magnesium vanadium oxide Mg3VO4 (space group P2/c) by evGW0@r²SCAN → calculated Eg (direct) 3.412 eV
strontium zirconium nitride SrZrN2 (space group R-3m) by GW (G0W0@r²SCAN) → calculated Eg (direct) 1.392 eV
Hg3BeSeTe3 (space group Pmm2) by HSE06 hybrid DFT → calculated Eg (direct) 0.587 eV
stannite Cu2HgGeS4 (space group I-42m), -2.25% uniaxial strain along [110] by TASK → calculated Eg (direct) 0.781 eV [experiment: unstrained Cu2HgGeS4 (high-temperature orthorhombic, Pmn21): band gap 1.6 eV]
SrBaAgBi (space group F-43m) by HSE12s → calculated Eg (direct) 0.604 eV
barium molybdenum selenide BaMoSe4 (space group I4_1/a) by HSE06 hybrid DFT → calculated Eg (direct) 1.277 eV
rubidium silver bromide RbAgBr2 (space group R-3m) by DFT-LDA → calculated Eg (direct) 1.977 eV
SrPb2O2I2 (space group C2/m), +3% biaxial strain in the (001) plane, other dimensions held by HSE06 hybrid DFT → calculated Eg (direct) 3.479 eV
Sr4SbBiO (space group I4mm) by DFT-LDA → calculated Eg (direct) 1.029 eV
IrAs2 (space group P21/c), on the lattice of CoAs2 by evGW0@r²SCAN → calculated Eg (direct) 1.822 eV
ordered In0.75Al0.25P (space group I-42m), -1.6% equibiaxial strain in (100) by HSE06 hybrid DFT → calculated Eg (direct) 2.029 eV [experiment: In0.75Al0.25P (alloy, P63mc): band gap 2.05 eV (nanostructure, 300 K, cathodoluminescence)]
α-GeTe (space group R3m), strained +0.75% in shear between [0001] and [1-100] by HSE06 hybrid DFT → calculated Eg (direct) 1.029 eV, strain-induced change in total energy 0.165 meV per atom, shear stress 0.201 GPa
PbGeSi4 (space group Cm) by HISS → calculated Eg (direct) 0.986 eV
MgHg2Te3 (space group I-4m2) by PBEsol+D3(BJ) (remark: doubtful: the gap is so narrow that the bands may be crossed or inverted) → calculated Eg (direct) 0.049 eV
cubic perovskite CsYbCl3 (space group Pm-3m), +0.8% uniaxial strain along [110] by r2SCAN meta-GGA → calculated Eg (direct) 1.026 eV
mercury silver aluminum telluride Hg2AgAlTe4 (space group I-42m) by MVS → calculated Eg (direct) 1.631 eV
HgZn3S3Te (space group P3m1) by r2SCAN meta-GGA → calculated Eg (direct) 0.228 eV
B2PSb (space group R3m) by evGW0@r²SCAN → calculated Eg (direct) 1.807 eV
cesium rubidium gold antimonide CsRbAuSb (space group P2_1/m) by HSE06 hybrid DFT → calculated Eg (direct) 1.525 eV
BiRhI6 (space group C2), -2.25% uniaxial strain along [100], other dimensions held by HSE06+D3(BJ) → calculated Eg (direct) 1.959 eV, strain-induced change in total energy 1.935 meV per atom, σ (uniaxial, tension positive) -0.788 GPa
Na2AgAsSe4 (space group I-4) by HSE06 hybrid DFT → calculated Eg (direct) 1.623 eV, reciprocal of the direction-averaged inverse hole effective mass 1.121 mₑ
Ge2Si (space group Imm2), uniaxial [001] strain of -1.5% by HSE06 hybrid DFT → calculated Eg (direct) 1.626 eV
In5AlSb3As3 (space group P3m1) by r²SCANh → calculated Eg (direct) 0.228 eV
calcium iron oxide CaFeO4 (space group I-4), using the CaRuO4 cell parameters by r2SCAN meta-GGA → calculated Eg (direct) 1.491 eV
Cd4Zn3S5Te2 (space group R3m), -1% equibiaxial strain in (0001) by HISS → calculated Eg (direct) 0.730 eV, strain-induced change in total energy 1.707 meV per atom, average in-plane normal stress (+ tensile, − compressive) -1.102 GPa
TiSiC2 (space group P-4m2), uniaxial [100] strain of +1.6% by HSE06 hybrid DFT → calculated Eg (direct) 1.720 eV
potassium tantalum oxide KTaO3 (space group Pm-3m), starting from the Pm-3m structure by HSE06 hybrid DFT → calculated Eg (direct) 4.173 eV [experiment: smallest direct gap 4.35 eV (single crystal, spectroscopic ellipsometry)]
Rb2Cd2F4BrCl (space group I4mm), at 2 GPa by PBE0 → calculated Eg (direct) 5.090 eV
Cu2CaSiSe4 (space group I-42m) by r2SCAN meta-GGA → calculated Eg (direct) 1.677 eV
potassium lithium magnesium oxide KLiMg3O4 (space group Cm) by HISS → calculated Eg (direct) 6.157 eV, reciprocal of the direction-averaged inverse hole effective mass 3.045 mₑ, shear modulus (VRH average) 49.56 GPa, VRH Young's modulus 124.5 GPa, Poisson's ratio (Voigt–Reuss–Hill average) 0.256, longitudinal sound velocity vl (polycrystalline) 7.381 km s⁻¹
ordered Hg0.5Zn0.5S (space group Cm) by PBEsol+U → calculated Eg (direct) 0.591 eV
lanthanum yttrium molybdenum nitride LaYMo2N6 (space group Amm2) by optB88-vdW → calculated Eg (direct) 1.079 eV